Computed values

Sc2Se2Te, atomically thin sheet, +2.4% biaxial strain in its plane by DFT-LDA => theoretical smallest direct gap 1.377 eV
fcc Co by GGA-PBE => bulk modulus 215 GPa [experiment: bulk modulus 182 GPa (300 K)]
PdCo3GeSi3 (space group R3), +2% biaxial strain in the (0001) plane by vdW-DF-C09 => density of states within about 0.2 eV of the Fermi level 0.439 states/eV per atom
Sr3HfZr2O9 (strontium hafnium zirconium oxide) (space group No. 65) by HSE06@PBE => theoretical band gap 5.34 eV
AgBiCl4 (silver bismuth chloride) (space group No. 12) by optB88-vdW => bulk modulus 26 GPa
ReTaS2Te2 (space group No. 156), +1.5% biaxial strain in the (0001) plane, other dimensions held by PBE+D3(BJ) => mean distance to the nearest neighbour 2.540 Å, shortest distance from Ta to its first shell of neighbours 2.474 Å, longest distance from Ta to its first shell of neighbours 2.779 Å
cubic spinel Al2ZnS4 by GGA-PBEsol => volume 17.7 Å³ per atom [experiment: volume 17.88 Å³/atom (diffraction)]
zinc-blende AlP (space group No. 216) by PBE0@PBE => theoretical band gap 2.92 eV [experiment: band gap 2.43 eV]
Mn9PtNi2 intermetallic (space group No. 123) by DFT-LDA (remark: not the ground state; doubtful) => net magnetic moment 0.20 μB per atom
Sr2MgIrO6 (strontium magnesium iridium oxide) (space group No. 225), -2.4% biaxial strain in the (001) plane by PET-OMat-S (machine-learned potential) (remark: not the ground state) => energy relative to the unstrained cell 12.54 meV/atom, mean in-plane stress, positive in tension -6.955 GPa
SnC (space group P63mc) by GGA-PBEsol => formation energy 0.75 eV per atom
Al3SbAs2 (space group No. 119) by PET-OMat-S (machine-learned potential) => elastic constant C44 43.77 GPa, Poisson's ratio (Hill average) 0.260, Vickers hardness (empirical estimate) 5.177 GPa, longitudinal speed of sound in a polycrystal 5.273 km/s, transverse speed of sound in a polycrystal 3.003 km/s, elastic Debye temperature 336.9 K
InGaAlP3 (space group P3m1), +1% biaxial strain in the (0001) plane by GGA-PBE => mean electron effective mass 0.13 electron masses
CdHgSTe (space group No. 156) by DFT-LDA => volume 29.0 Å³ per atom
Li2FeNiF6 (lithium iron nickel fluoride) (space group No. 2) by PBE+U => largest spin moment on one atom 3.770 μB
In3GaSe4 (space group P3m1), +2% uniaxial strain along [11-20] by SevenNet-l3i5+D3(BJ) (machine-learned potential) => energy relative to the unstrained cell 1.554 meV/atom, uniaxial stress, positive in tension 0.866 GPa
ZrSiO4 (space group No. 216) by HSE => theoretical band gap 6.46 eV [experiment: ZrSiO4 (amorphous): band gap 6.0 eV]
GeZrO3 (space group Pm-3m) by GGA-PBEsol => volume 13.6 Å³ per atom
C3Si (space group No. 156) by GGA-PBEsol => volume 8.1 Å³ per atom
ordered In0.5Ga0.5Se (space group No. 164) by PET-OMAD-S+D3(BJ) (machine-learned potential) => elastic constant C44 11.90 GPa, Poisson's ratio (Hill average) 0.281
LaYSiGeO7 (space group No. 1) by MACE-MPA-0 (machine-learned potential) => volume 14.6 Å³ per atom
HfTi2V3N6 (hafnium titanium vanadium nitride) (space group No. 12), -1% uniaxial strain along [001] by r²SCAN => lattice constant a 9.818 Å, lattice constant b 3.008 Å, lattice constant c 8.404 Å, density 7.515 g/cm³, mean distance to the nearest neighbour 2.051 Å, shortest distance from Ti to its first shell of neighbours 2.051 Å
rhombohedral Al4C3 (space group No. 166), -3% biaxial strain in the (0001) plane by CHGNet 0.3.0 (machine-learned potential) => energy relative to the unstrained cell 20.65 meV/atom, mean in-plane stress, positive in tension -10.15 GPa
PbGeTi2O6 (space group No. 123), at 20 GPa by GGA-PBEsol => change in volume -8.252 %
Sn3SeO6 (space group No. 2), +0.8% biaxial strain in the (001) plane by DFT-LDA => theoretical smallest direct gap 1.791 eV
14H-SiC, -3.6% biaxial strain in the (0001) plane, other dimensions held by HSE06@PBE => theoretical smallest direct gap 3.924 eV [experiment: unstrained SiC (cubic, F-43m): smallest direct gap 6.0 eV (300 K)]
WC-type NbN by GGA-PBE => volume 10.9 Å³ per atom [experiment: volume 10.44 Å³/atom (diffraction)]
Tb6Co2In intermetallic (space group No. 71) by GGA-PBE => volume 25.4 Å³ per atom
ordered WSe0.5Te1.5 (space group No. 164) by PET-OMat-S (machine-learned potential) (remark: doubtful: it includes the strain energy of another functional's geometry) => formation energy -0.17 eV per atom
L12 ZnPt3, +1% uniaxial strain along [001] by MACE-MPA-0 (machine-learned potential) => volume 15.2 Å³ per atom [experiment: unstrained ZnPt3 (Pm-3m): volume 14.75 Å³/atom (diffraction)]
In2GaP3 (space group P3m1), -0.75% uniaxial strain along [0001] by DFT-LDA => mean electron effective mass 0.08 electron masses
CsCrF5 (cesium chromium fluoride) (space group No. 26) by r²SCAN => net magnetic moment 0.00 μB per atom